First-principles data

TiO₂ [P4₂/nmc, no. 137], at 6 GPa by GGA-PBE => atomic volume 9.7 Å³ per atom; vs experimental value: TiO2 (P42/mnm) at ambient pressure: volume 10.40 Å³/atom (diffraction)
HfZr4CN4 [R3m], +1.5% biaxial strain in the (0001) plane by GGA-PBE => atomic volume 12.5 Å³ per atom